Computed values

| Formula | Symmetry | Case | Theory | Remark | Result | measured |
|---|---|---|---|---|---|---|
| PbZn$_3$STe$_3$ | R3m | - | HSE | - | computed band gap 0.72 eV | - |
| WO$_3$ (tungstic oxide) | Pm$\bar{3}$m | strained +2.25% in shear between [001] and [110] | HISS+SOC | without LO-TO splitting | top optical phonon 616 cm⁻¹ | - |
| In-Sn compound In$_2$Sn | P6$_3$/mmc | - | LDA | doubtful: it includes the strain energy of another functional's geometry | energy of formation 0.04 eV per atom | - |
| Sc2TiSe4 | Cmmm | - | GGA-PBEsol | - | density of states within about 0.2 eV of the Fermi level 0.616 states/eV per atom; spin polarisation near the Fermi level 34.53 %; shear modulus (Hill average) 43.40 GPa; Young's modulus (Hill average) 107.4 GPa; largest spin moment on one atom 0.570 μB; Poisson's ratio (Hill average) 0.238 | - |
| Ag$_2$SI$_4$ | I4/m | - | r²SCAN | - | mean electron mass 0.63 electron masses | - |
| Ti6CN5 | P-31m | - | GGA-PBEsol | - | bulk modulus 288 GPa | - |
| Na$_3$H$_2$At | I4/mmm | - | GGA-PBEsol | - | bulk modulus 19 GPa | - |
| MoNbCN | P2$_1$/m | - | PET-OMat-S (machine-learned potential) | - | shear modulus (Hill average) 127.3 GPa; Young's modulus (Hill average) 327.4 GPa; Poisson's ratio (Hill average) 0.286; longitudinal speed of sound in a polycrystal 7.193 km/s; transverse speed of sound in a polycrystal 3.937 km/s; elastic Debye temperature 590.1 K | - |
| SnGeSeTe | R3m | - | TASK | - | mean electron mass 0.20 electron masses | - |
| Ta-Nb-Rh compound Ta$_2$NbRh$_9$ | P$\bar{3}$m1 | - | GGA-PBEsol | - | lowest optical phonon at the zone centre (negative if imaginary) 100.9 cm⁻¹ | - |
| Zr-Rh-Al compound ZrRhAl$_5$ | P4/mmm | - | HISS | - | density of states within about 0.2 eV of the Fermi level 0.235 states/eV per atom | - |
| Pd-Sn compound PdSn$_2$ | Fm$\bar{3}$m | - | HSE | - | bulk modulus 87 GPa | - |
| 2H-zinc(II) selenide | - | - | PBEsol on HSE06 bands + SOC | - | electron mobility at 300 K (mean over directions) 737.3 cm²/(V s); electron mobility at 300 K (in the basal plane) 713.8 cm²/(V s); electron mobility at 300 K (along c) 784.4 cm²/(V s); electron mobility at 300 K (along the stress) 713.8 cm²/(V s); electron mobility at 300 K (across the stress, on average) 749.1 cm²/(V s); hole mobility at 300 K (mean over directions) 62.92 cm²/(V s) | ZnSe (F-43m): electron mobility 540 cm²/(V s) (300 K, drift mobility, purest material), electron mobility 0.054 m²/(V s) (300 K, Hall mobility, highest value), hole mobility 28 cm²/(V s) (298 K) |
| rock-salt TiN | Fm-3m | +2.4% biaxial strain in the (111) plane | LAK | - | volume 10.1 Å³ per atom | unstrained TiN (Fm-3m): volume 9.51 Å³/atom (diffraction) |
| TaPt | Cmcm | +3% biaxial strain in the (010) plane | EAM (force field) | - | energy relative to the unstrained cell 23.33 meV/atom; mean in-plane stress, positive in tension 6.985 GPa | - |
| Rh-Ni compound Rh$_2$Ni$_3$ | Immm | - | r²SCAN | without LO-TO splitting | top optical phonon 246 cm⁻¹ | - |
| Be$_2$CuAlTe$_4$ (beryllium copper aluminum telluride) | I$\bar{4}$2m | - | PET-OMat-S (machine-learned potential) | - | shear modulus (Hill average) 30.46 GPa; Young's modulus (Hill average) 76.86 GPa; elastic constant C11 79.97 GPa; elastic constant C12 39.03 GPa; elastic constant C13 40.36 GPa; elastic constant C33 84.33 GPa | - |
| Ce$_3$YO (cerium yttrium oxide) | Pm$\bar{3}$m | under 0.5 GPa pressure | PET-OMat-S (machine-learned potential) | - | lowest optical phonon at the zone centre (negative if imaginary) 98.83 cm⁻¹ | - |
| K$_3$TaSeTe$_3$ | R3m | - | N12 | doubtful: it includes the strain energy of another functional's geometry | energy of formation -0.75 eV per atom | - |
| Mg-Hf-Ti compound MgHf$_2$Ti | P4/mmm | - | r²SCAN | without LO-TO splitting | top optical phonon 241 cm⁻¹ | - |
| BAl$_2$InN$_3$P | Amm2 | - | r2SCAN+rVV10 | - | energy of mixing from BAl3N3P and BIn3N3P in the Amm2 structure -18.67 meV/atom | - |
| Mg$_3$MnSe$_2$Te$_2$ | R3m | - | PET-OMat-S+D3(BJ) (machine-learned potential) | not the ground state | volume 28.7 Å³ per atom | - |
| half-Heusler titanium cobalt antimonide | F$\bar{4}$3m | (001) in-plane biaxial strain of +0.75% | GW (G0W0@PBE) | - | computed smallest direct gap 2.046 eV | - |
| Hf4AuSiC2 | P-6m2 | on the lattice of Ta4AuSiC2 | HSE | - | density of states within about 0.2 eV of the Fermi level 0.337 states/eV per atom | - |
| Sc-Zn-Al compound Sc$_2$Zn$_3$Al | Cm | - | LDA | doubtful: it includes the strain energy of another functional's geometry | energy of formation -0.42 eV per atom | - |
| In$_2$SiO | R$\bar{3}$m | - | LDA | - | volume 18.5 Å³ per atom | - |
| Pd-In-Hf-Ga compound Pd$_6$In$_3$HfGa$_2$ | Cmmm | - | r²SCAN | - | volume 16.6 Å³ per atom | - |
| Cu$_2$ZnPbSe$_4$ (copper zinc lead selenide) | I$\bar{4}$ | under 6 GPa pressure | HSE | - | volume 22.1 Å³ per atom | - |
| FeGaPb | F-43m | - | LDA | not the ground state | lowest optical phonon at the zone centre (negative if imaginary) 140.0 cm⁻¹ | - |
| Ga$_4$Se$_2$Te$_3$S | P1 | - | r²SCAN | - | density 4.972 g/cm³; mean distance to the nearest neighbour 2.433 Å; lattice constant a 6.905 Å; lattice constant b 7.054 Å; lattice constant c 7.128 Å; mean distance from Te to its 3 nearest neighbours 2.651 Å | - |
| InBrCl$_2$ | P1 | - | HSE06+D3 | without LO-TO splitting | top optical phonon 276 cm⁻¹ | - |
| La3AlO | Pm-3m | - | PBEsol+D3(BJ) | - | volume 23.6 Å³ per atom | - |